Computed values

Task: estimate the PBE0 result for cubic TiNiSi (F-43m).
Answer: calculated E_gap 1.72 eV

Task: estimate the LDA result for the (110) facet of cubic Na2S (Fm-3m) (20.3 Å thick).
Answer: calculated E_gap 2.24 eV

Task: estimate the r²SCAN result for tetragonal LuNi2Ge2 (I4/mmm).
Answer: calculated E_gap 0.00 eV

Task: estimate the HSE06@PBE result for Ga6PAs5 (Cm).
Answer: calculated E_gap 1.13 eV

Experiment gives bulk InS (orthorhombic, Pnnm) a band gap of 1.9 eV.
Q: What does PBEsol give for the (010) facet of orthorhombic InS (5.3 Å thick)?
A: The calculated E_gap is 0.00 eV.

Task: estimate the HSE06 result for a 2D slab of Pt2TeSSe2.
Answer: calculated E_gap 1.60 eV

Q: What does HSE06@PBE give for In3TeSeS (Cm)?
A: The calculated E_gap is 0.84 eV.

In experiments on bulk SrO (Fm-3m), the band gap is 5.7 eV.
Task: estimate the PBEsol result for the (110) surface of rock-salt SrO (Fm-3m) (3.6 Å film).
Answer: calculated E_gap 1.91 eV

Task: estimate the PBEsol result for ZrTiGeSi3 (C2).
Answer: calculated E_gap 0.00 eV

Measurements on ZnSnO3 (R-3) find an optical gap of 3.7 eV (at an unstated temperature, by optical absorption).
Task: estimate the HSE06@PBE result for ZnSnO3 (C2/m).
Answer: calculated E_gap 2.76 eV

Task: estimate the PBE result for the (110) facet of orthorhombic ZrTaSi4 (F222) (8.5 Å thick).
Answer: calculated E_gap 0.00 eV

Q: What does PBE give for the (100) facet of monoclinic TiMoAl4 (P2/m) (12.2 Å thick)?
A: The calculated E_gap is 0.00 eV.